Calculated properties

| crystal | space group | case | measured | theory | remark | volume [Å³/atom] |
|---|---|---|---|---|---|---|
| Y2Zn6Sn | P-3m1, #164 | - | - | DFT (r2SCAN) | - | 18.6 |
| cuprous oxide | Pn-3m, #224 | - | volume = 12.97 Å³/atom (diffraction) | DFT-PBEsol | - | 12.5 |
| ordered Sr0.25Ca0.75O | Pm-3m, #221 | (001) plane strained biaxially by +2% | - | vdW-DF-C09 | - | 15.0 |
| TaNbGe | Fmmm | -1% uniaxial strain along [001] | - | hybrid DFT (HSE06) | - | 16.7 |
| ordered PbGe0.5Si4.5 | P3m1, #156 | - | - | PET-MAD-S 1.6 (machine-learned potential) | - | 23.3 |
| Ba4AsI5 | C2/m, #12 | - | - | DFT (r2SCAN) | - | 49.5 |
| Cd5HgSe4Te2 | P3m1, #156 | - | - | Stillinger-Weber (force field) | - | 29.7 |
| TiCu2Pt | P4mm, #99 | - | - | MACE-MPA-0 (machine-learned potential) | - | 14.1 |
| ordered Sn0.6Ge0.4 | Imm2, #44 | at 2 GPa | - | BEEF-vdW | - | 30.8 |
| Cu2Bi2O2SSe | P4mm, #99 | - | - | r2SCAN+rVV10 | - | 16.4 |
| nickel carbodiimide | R-3m, #166 | (0001) plane strained biaxially by -3% | unstrained NiCN2 (P63/mmc): volume = 9.98 Å³/atom (293 K, diffraction) | MACE-MPA-0 (machine-learned potential) | - | 9.2 |
| BeAg2SiTe4 | I-4, #82 | - | - | PET-OMat-S (machine-learned potential) | - | 28.6 |
| Cs2MoF5 | P4/mmm, #123 | - | - | DFT (LDA) | not the ground state | 20.2 |
| CaZn2Si | R-3m | - | - | DFT (r2SCAN) | - | 20.0 |
| PbTaNbO6 | Cm, #8 | - | - | DFT-PBEsol | - | 14.7 |
| Bi3InSe3Te3 | R3m, #160 | - | - | r2SCAN+rVV10 | - | 31.1 |
| MgNi2B2 | I4/mmm, #139 | - | - | DFT-PBEsol | - | 9.7 |
| PbZn4SSe4 | R3m | - | - | DFT-PBEsol | - | 24.1 |
| CuHg2GaTe3S | Cm, #8 | (001) plane strained biaxially by +2.4% | - | hybrid DFT (HSE06) | - | 29.3 |
| Na2LiSe3 | Cm, #8 | - | - | DFT (r2SCAN) | - | 25.5 |
| Sc3Zr3Ru3CuPt2 | Imm2, #44 | - | - | DFT-PBEsol | - | 16.9 |
| Cu3Ni | I4/mmm | - | - | DFT (LDA) | - | 10.6 |
| CsCo2P2 | I4/mmm | -0.8% uniaxial strain along [001] | - | DFT (r2SCAN) | - | 19.5 |
| BaMg2O3 | Immm | -1.5% biaxial strain in the (010) plane | - | DFT-PBEsol | - | 12.9 |